Simulation summary

2H-silver gallate was studied in r²SCAN+rVV10, where its V/N equals 12 Å³/atom. In the lab, AgGaO2 (Pna21) shows a volume of 13.59 Å³/atom (293 K, diffraction).
Within r²SCAN, monoclinic Ba-Ir-Ga compound Ba₂IrGa (space group P2₁/m) is found to have a V/N of 33 Å³/atom.